Co2Ge3Zr3 (Cmcm) by DFT-PBE -> volume 16.5 Å³ per atom
W (Im-3m), +1% biaxial strain in the (001) plane by DFT-PBEsol -> volume 15.9 Å³ per atom; vs observed: unstrained W (Im-3m): volume = 15.85 Å³/atom (298 K, diffraction)
CoNi3Si8 (P4/mmm) by DFT-PBE -> volume 13.2 Å³ per atom
AsGaInN (R3m), biaxially strained by +2% in the (11-20) plane by DFT-PBEsol -> volume 18.9 Å³ per atom
NiRu2Zn (P4/mmm) by MACE-MPA-0 (machine-learned potential) -> volume 13.1 Å³ per atom
Zr3CN2 (C2/m) by MACE-MPA-0 (machine-learned potential) -> volume 12.5 Å³ per atom
Ba2O9PbSn3 (P4/mmm), +3% axial strain in the [100] direction by DFT-r2SCAN -> volume 14.2 Å³ per atom
BiCsMg (P4/nmm) by revTPSS -> volume 38.9 Å³ per atom
hexagonal diamond Si (P6_3/mmc) by GFN1-xTB (tight binding) -> volume 22.0 Å³ per atom; vs observed: Si (Fd-3m): volume = 20.02 Å³/atom (298 K, diffraction)
Ti4HCl (P2/m) by DFT-PBE -> volume 14.4 Å³ per atom
CMoNTi2W (Imm2), biaxially strained by +1% in the (001) plane by optB88-vdW -> volume 12.8 Å³ per atom
BiSc3SeTe5 (Cm) by DFT (LDA) -> volume 28.4 Å³ per atom
ordered Ge0.5625Si0.4375 (Cm) by GFN1-xTB (tight binding) -> volume 23.3 Å³ per atom
Cu3Au-type Cu3Pd, biaxially strained by +2% in the (111) plane by PET-OMAD-S (machine-learned potential) -> volume 12.5 Å³ per atom; vs observed: unstrained Cu3Pd (Pm-3m): volume = 12.56 Å³/atom (diffraction)
B1 CSi by r2SCAN+D4 -> volume 8.1 Å³ per atom; vs observed: CSi (R3m): volume = 10.36 Å³/atom (diffraction)
Ni3Pt (Pmmm), +2.4% axial strain in the [010] direction by PET-OMat-S (machine-learned potential) -> volume 12.2 Å³ per atom
GaInO3 II by SevenNet-0 (machine-learned potential) -> volume 12.0 Å³ per atom; vs observed: volume = 11.42 Å³/atom (diffraction)
Hf4WSi5 (R-3m), at 9 GPa by DFT-PBEsol -> volume 16.9 Å³ per atom
ζ-FeZn13 by DFT-PBEsol -> volume 13.8 Å³ per atom; vs observed: volume = 14.66 Å³/atom (293 K, diffraction)
AgMo6S8 (R-3) by DFT-PBE -> volume 18.5 Å³ per atom
AgAlCu (C2/m) by DFT-r2SCAN -> volume 14.6 Å³ per atom
BaPbZrRuO6 (P4mm) by SevenNet-0 (machine-learned potential) -> volume 14.3 Å³ per atom
ordered Al0.5Ga0.5P (P3m1), biaxially strained by +2% in the (0001) plane by GFN1-xTB (tight binding) -> volume 22.6 Å³ per atom
SnSi3Ge4 (P-4m2) by DFT-r2SCAN -> volume 23.0 Å³ per atom